- Ag2BaSi2 (I4/mmm), using the BaAg2Ge2 cell parameters: hybrid DFT (HSE06) (remark: without LO-TO splitting) highest optical phonon frequency at Γ 347 cm-1
- B20 NiSi, [001] axis strained uniaxially by -2.4%: PBEsol+DMFT calculated band gap E_g 0.0 eV; vs lab value: unstrained NiSi (Pnma): band gap = 0 eV (a metal, no gap)
- ordered Cd0.8Zn0.2S0.8Se0.2 (R3m), (0001) in-plane biaxial strain of +2.4%: DFT (r2SCAN) lattice strain perpendicular to the (0001) planes -1.989 %
- Hg5MgSSe5 (Cm): DFT (r2SCAN) heat of formation -0.4 eV atom⁻¹
- PtRu2Hf3 (P4/mmm): DFT (r2SCAN) (remark: without LO-TO splitting) highest optical phonon frequency at Γ 192 cm-1
- wurtzite MgTe, -3% strain along [11-20], no Poisson relaxation: DFT (PBEsol) static dielectric constant ε_0 8; vs lab value: unstrained MgTe (β, wurtzite, P63mc): static permittivity = 6.1
- Au2C (P63/mmc), on the lattice of Au2B: hybrid DFT (HSE06) lowest zone-center optical phonon frequency (negative if imaginary) -36.75 cm-1
- IrRbSe2 (R-3m): GAM reciprocal of the direction-averaged inverse hole effective mass 0.919 m_e
- Pt2ZrO6 (P-31m): DFT (r2SCAN) density 9.213 g/cm³, avg. NN distance r_NN 2.026 Å, a 5.211 Å, length of lattice vector c 4.426 Å, avg. NN distance at the Zr site (6 neighbors) 2.120 Å
- In2AuNi (P-3m1): hybrid DFT (HSE06) θ_D from elastic constants 190.9 K
- K2EuCdBiSb (I212121): SevenNet-l3i5 (machine-learned potential) V/N 38 Å3/atom
- Cu8SF6 (R-3): LDA+U calculated smallest valence-to-conduction band gap at the same k-point 0.486 eV